crystal	symmetry	expt.	theory	theoretical band-gap energy [eV]
La3Ir2Zn3	Cmcm	-	DFT-r2SCAN	0.00
Li4 Mn1 O6 Zn1	C2, no. 5	-	DFT-HSE06	1.09
Bi2 S4 Zn1	C2/m, no. 12	-	DFT-HSE06	2.04
Cl4 Rb2 Zn1	Pnma, no. 62	-	DFT-HSE06	5.98
As1 Ge2 Ru3 Sc3	P-62m, no. 189	-	DFT-HSE06	0.00
Ba2Ag2AsP	P-6m2	-	DFT-HSE06	0.79
baddeleyite-type TiO2	P21/c	TiO2 (anatase, I41/amd): band gap 3.23 eV	GW (G₀W₀@r²SCAN)	3.84
ScNbO4	I41/a	ScNbO4 (monoclinic wolframite-type, P2/c): band gap 4.8 eV (powder, UV-vis diffuse reflectance)	GW (G₀W₀@r²SCAN)	5.32
F6 Sn1 Zr1	Cmme, no. 67	-	DFT-HSE06	5.34
C14H14N2O4	P-1	-	DFT-HSE06	4.30
Cd1 F6 Mg1 Na2	P2<sub>1</sub>/c, no. 14	-	DFT-r2SCAN	5.67
Ba1 P2 Sc2	P-3m1, no. 164	-	r²SCAN+rVV10	0.00
B1 Fe1 H2 O10 P2 Sr1	C2/c, no. 15	-	DFT-HSE06	3.92
In3 Ni2 Sr1	Cmcm, no. 63	-	DFT-r2SCAN	0.00
Ba<sub>2</sub>FeCmO<sub>6</sub>	Fm-3m, no. 225	-	DFT-HSE06	0.00
O12 Rb4 Sr1 U3	Im-3m, no. 229	-	DFT-r2SCAN	2.28
Ce2Fe2O3S2	I4/mmm	-	DFT-r2SCAN	0.00
Li3MnV(P2O7)2	P1	-	DFT-HSE06	3.30
pyrochlore Hg<sub>2</sub>Mn<sub>2</sub>SF<sub>6</sub>	-	-	r²SCAN+U	0.18
Cs2 F6 Ti1	Fm-3m, no. 225	-	DFT-HSE06	7.35
Sr11CaSb9	Iba2	-	DFT-HSE06	0.00
Hf2Ni4AlSi3	P-4m2	-	DFT-r2SCAN	0.00
SrYFe2O6	Pmn21	-	DFT-HSE06	0.08
Bi1 K4 Pu3 S8	R-3m, no. 166	-	DFT-HSE06	2.57
Rh4Ir5	I4/mmm	-	DFT-r2SCAN	0.00
MgIn2Te2Se2	C2	-	GW (G₀W₀@r²SCAN)	2.31
Cs2 F6 Hg1 Sr1	Fm-3m, no. 225	-	DFT-HSE06	5.31
S4 Sn1 Sr3	Pmm2, no. 25	-	DFT-HSE06	1.13
Hf2In	I4/mmm	-	DFT-r2SCAN	0.00
Br6 Na1 V2	C2/m, no. 12	-	r²SCAN+U+rVV10	0.00
BaCa3Br8	R-3m	-	DFT-HSE06	5.49
C<sub>6</sub>H<sub>6</sub>O<sub>7</sub>	P2<sub>1</sub>2<sub>1</sub>2<sub>1</sub>, no. 19	-	DFT-HSE06	6.26